| Compound | Space group | System | expt. | Method | Result |
|---|---|---|---|---|---|
| Ba3Hf2O7 | I4/mmm | +1.5% biaxial strain in the (100) plane | - | B3PW91 | theoretical band gap 5.41 eV |
| NaScO2 | I-42d | - | NaScO2 (R-3m): volume 11.77 Å³/atom (diffraction) | PET-OMat-S (machine-learned potential) | volume 15.7 Å³ per atom |